Simulation summary

Crystal  Symmetry  System  Functional  Remark  Result  expt.
Sc$_4$Ru  I4/m, tetragonal  -  r2SCAN  -  DOS near E$_F$ (about ±0.2 eV) 1.007 states/eV per atom  -
AgNi$_2$VS$_4$  P$\bar{4}$2m, tetragonal  -  r2SCAN  -  DOS near E$_F$ (about ±0.2 eV) 0.552 states/eV per atom; spin polarisation of the electronic states near the Fermi level -96.89 %; highest spin magnetic moment among all atomic sites 0.737 μB  -
Cs2CrClBr5  I4mm  -  r2SCAN  -  DOS near E$_F$ (about ±0.2 eV) 0.947 states/eV per atom; spin polarisation of the electronic states near the Fermi level 57.02 %; highest spin magnetic moment among all atomic sites 2.836 μB  -
TiPt3Au2  Cmmm  -  HISS+SOC  -  DOS near E$_F$ (about ±0.2 eV) 0.352 states/eV per atom  -
Ti$_5$Al$_2$C$_3$ MAX phase  -  under biaxial strain of +2% in the (11$\bar{2}$0) plane  HSE12  -  DOS near E$_F$ (about ±0.2 eV) 0.214 states/eV per atom  -
Ru$_2$RhNi$_2$Pt$_5$  R$\bar{3}$m, rhombohedral  -  r²SCAN+rVV10  -  DOS near E$_F$ (about ±0.2 eV) 1.455 states/eV per atom  -
Ta$_2$Nb$_3$Au  Cmmm, orthorhombic  -  optB88-vdW  -  DOS near E$_F$ (about ±0.2 eV) 0.980 states/eV per atom  -
Co$_3$BSn  Pm$\bar{3}$m, cubic  shear strain of +2.25% between the [001] and [110] directions  LAK  -  DOS near E$_F$ (about ±0.2 eV) 0.745 states/eV per atom; E(ε) − E(0) 1.097 meV per atom; σ$_{shear}$ 1.380 GPa  -
zirconium triselenide  Cmcm, orthorhombic  under an applied pressure of 4.5 GPa  GFN1-xTB (tight binding)  -  DOS near E$_F$ (about ±0.2 eV) 0.308 states/eV per atom  -
ε-Cu$_3$Sn  Pmmn, orthorhombic  -  r2SCAN  -  DOS near E$_F$ (about ±0.2 eV) 0.257 states/eV per atom  -
Au4Cu3  Immm  -  HSE06  -  DOS near E$_F$ (about ±0.2 eV) 0.198 states/eV per atom  -
TiNi$_3$AlGa  Pmm2, orthorhombic  -  PBEsol  -  DOS near E$_F$ (about ±0.2 eV) 0.764 states/eV per atom  -
Ni$_3$Co$_4$Al  P4/mmm, tetragonal  with the lattice vectors of Ti$_3$Co$_4$Al  SCAN  -  DOS near E$_F$ (about ±0.2 eV) 0.794 states/eV per atom; spin polarisation of the electronic states near the Fermi level -58.49 %; highest spin magnetic moment among all atomic sites 1.887 μB  -
B2 RhIn  -  -  HSEsol  -  DOS near E$_F$ (about ±0.2 eV) 0.350 states/eV per atom; average band velocity magnitude at E$_F$ 7.609 10⁵ m/s  -
Ti$_7$AlN$_2$  Fm$\bar{3}$m, cubic  -  LDA (VWN)  -  DOS near E$_F$ (about ±0.2 eV) 1.018 states/eV per atom  -
NaMnAs  P4/nmm  at 4.5 GPa  PBEsol+SOC  -  DOS near E$_F$ (about ±0.2 eV) 0.511 states/eV per atom; highest spin magnetic moment among all atomic sites 1.634 μB; maximum absolute site-resolved orbital moment m$_{orb}$ 0.026 μB  NaMnAs (tetragonal Cu2Sb-type, P4/nmm) at ambient pressure: ordered moment = 4 μB (powder, for Mn, neutron diffraction)
Cd$_2$Hg$_3$S$_3$Se$_2$  R$\bar{3}$m, rhombohedral  -  mTASK  -  DOS near E$_F$ (about ±0.2 eV) 0.289 states/eV per atom  -
Fe3Al2Ge  P-3m1  on the lattice of Fe3Al2Si  LDA  -  DOS near E$_F$ (about ±0.2 eV) 0.949 states/eV per atom; spin polarisation of the electronic states near the Fermi level -15.55 %; highest spin magnetic moment among all atomic sites 0.189 μB  -
W$_2$AgTe$_4$  P3m1, trigonal  -  LDA  -  DOS near E$_F$ (about ±0.2 eV) 0.203 states/eV per atom  -
B20-type manganese monogermanide  -  -  PBEsol  -  DOS near E$_F$ (about ±0.2 eV) 0.683 states/eV per atom; spin polarisation of the electronic states near the Fermi level 9.31 %; highest spin magnetic moment among all atomic sites 1.980 μB  ordered moment = 1.81 μB (for Mn, in a model of a helix of constant moment, at 1.8 K, by neutron diffraction, on a powder)
Ag$_2$Cu$_2$CrTe$_4$  C2/m, monoclinic  -  PBEsol  -  DOS near E$_F$ (about ±0.2 eV) 0.355 states/eV per atom; spin polarisation of the electronic states near the Fermi level 22.09 %; highest spin magnetic moment among all atomic sites 3.119 μB  -
HfZrMn$_3$Ge$_4$  Fmm2, orthorhombic  -  BEEF-vdW  -  DOS near E$_F$ (about ±0.2 eV) 0.406 states/eV per atom; spin polarisation of the electronic states near the Fermi level 7.94 %; highest spin magnetic moment among all atomic sites 2.136 μB  -
Hf3Si2  P4/mbm  -  HSE06  -  DOS near E$_F$ (about ±0.2 eV) 0.458 states/eV per atom  -
L10 VRh  -  -  LDA  -  DOS near E$_F$ (about ±0.2 eV) 1.062 states/eV per atom; average band velocity magnitude at E$_F$ 4.555 10⁵ m/s  -
Ni3Ga  I4/mmm  +1.5% uniaxial strain along [110]  r²SCAN+rVV10+SOC  doubtful: the average over energy may be far from the value at the Fermi level itself, and can even change the other way  DOS near E$_F$ (about ±0.2 eV) 1.247 states/eV per atom  -
Ag3Sn2  C2/m  -  r2SCAN  -  DOS near E$_F$ (about ±0.2 eV) 0.322 states/eV per atom  -
NdIrSb  I4$_1$md, tetragonal  under an applied pressure of 3 GPa  PBEsol+SOC  -  DOS near E$_F$ (about ±0.2 eV) 2.160 states/eV per atom; highest spin magnetic moment among all atomic sites 2.946 μB; maximum absolute site-resolved orbital moment m$_{orb}$ 1.869 μB  -
HfNb2P  Cmcm  +4.5% biaxial strain in the (001) plane  HLE17  -  DOS near E$_F$ (about ±0.2 eV) 0.493 states/eV per atom  -
URh2Ge2  P4/nmm  -  PBEsol  not the ground state  DOS near E$_F$ (about ±0.2 eV) 1.917 states/eV per atom; spin polarisation of the electronic states near the Fermi level 64.50 %; highest spin magnetic moment among all atomic sites 1.867 μB  -
CsNaHgBi  R3m, rhombohedral  -  PBEsol  -  DOS near E$_F$ (about ±0.2 eV) 0.982 states/eV per atom; average band velocity magnitude at E$_F$ 2.216 10⁵ m/s  -
InAlS$_3$  Pm$\bar{3}$m, cubic  -  PBEsol  doubtful  DOS near E$_F$ (about ±0.2 eV) 0.936 states/eV per atom  -
V5Te4  I4/m  +1.5% shear strain between [001] and [110]  PBEsol  -  DOS near E$_F$ (about ±0.2 eV) 0.680 states/eV per atom; spin polarisation of the electronic states near the Fermi level -5.61 %; highest spin magnetic moment among all atomic sites 0.107 μB; E(ε) − E(0) 0.596 meV per atom; σ$_{shear}$ 0.655 GPa  -